Formula, Symmetry, Case, Method, Remark, Result, measured
LiCaNi2As2, No. 164, -, DFT (r2SCAN), -, bulk modulus 87 GPa, -
CuGaTeSe, I212121, -, hybrid DFT (HSE06), -, calculated least direct gap 1.23 eV, "CuGaTeSe (I-42d): band gap = 1.5 eV (film, optical transmittance and reflectance)"
BaTiN2, No. 129, start: r²SCAN, GW (G0W0 from r2SCAN), -, calculated band gap 1.87 eV, -
Sc6Ru7Al16, No. 225, -, DFT-PBEsol, -, energy of formation -0.65 eV per atom, -
GdPb3, No. 221, -, DFT (r2SCAN), -, mean energy of a set of vacancies 0.27 eV, -
TiNb3C4, Cmmm, dilute N solute, DFT (r2SCAN), -, heat of solution of N on C's site -1.39 eV; heat of solution of N on C's site at saturation 0.41 eV; change of volume by one atom of N on C's site -0.9 Å³, -
A15 niobium stannide, -, -, DFT (r2SCAN), -, density 8.85 g/cm³; cohesive energy 5.87 eV/atom; states at Fermi level 1.378 per eV per atom, density = 8.95 g/cm³ (Cr3Si type)
Sc2Ti3Si4, No. 62, (021)-oriented surface, DFT (r2SCAN), -, work function 4.01 eV, -
Sc3PS2, No. 71, -, the RPA on formation and cohesion (on r2SCAN's orbitals), -, formation energy by the RPA -1.96 eV per atom; cohesive energy by the RPA 5.39 eV per atom, -
UZrC2, No. 166, S interstitial defect, DFT (r2SCAN), with one C atom pushed out of its site, volume that one added S atom takes up 20.2 Å³, -
Ag16Mg7TeO32, I-4, -, DFT-PBEsol, -, energy of formation -0.76 eV per atom, -
KSCN, Pbcm, -, r2SCAN+rVV10, -, shear modulus 12 GPa; Young's modulus 31 GPa, -
calcium monoaluminate (CaAl2O4), No. 173, -, hybrid DFT (HSE06), -, calculated least direct gap 5.99 eV, -
PdSn3O8, No. 166, -, r2SCAN+U+rVV10, -, energy of formation -1.45 eV per atom, -
Ba3HgIn, No. 63, -, r2SCAN+rVV10, -, energy of formation -0.49 eV per atom, -
Ag2ZnGeTe4, I-4, Al on Ge's site, "the study of a defect (r2SCAN+rVV10, against HSE06's band edges)", -, "defect's formation energy in mid-gap, under the growth that favours it 0.16 eV", -
barium calcium tungsten oxide (Ba2CaWO6), No. 87, -, DFT (r2SCAN), -, net moment 0.00 μB per atom, -
Nd2RhGe3, No. 25, -, DFT (r2SCAN), -, mean energy of a set of vacancies 1.24 eV, -
Lu5Ga3, No. 193, (11-22)-oriented surface, DFT (r2SCAN), -, work function 3.31 eV, -
AgMgInSe3, C2221, (130) surface, "DD-RSH-CAM, as a correction to r2SCAN", -, ionisation energy by DD-RSH-CAM at the most stable face 6.67 eV; electron affinity by DD-RSH-CAM 4.40 eV, -
Ti2ZnN, No. 63, B interstitial defect, DFT (r2SCAN), -, binding energy of one added B atom 0.11 eV; volume that one added B atom takes up 5.0 Å³; change of the cell's net moment with one B atom added 0.00 μB, -
Mg7RuBe8Si16P32, P1, -, DFT (r2SCAN), -, density 2.49 g/cm³; energy above competing phases 88 meV/atom; cohesive energy 4.02 eV/atom, -
FeBe16Sn7Ge8As32, No. 81, -, DFT (r2SCAN), -, net moment 0.06 μB per atom, -
Sr4Zr3TiO12, No. 2, (010)-oriented surface, DFT (r2SCAN), -, surface energy 1.31 J/m², -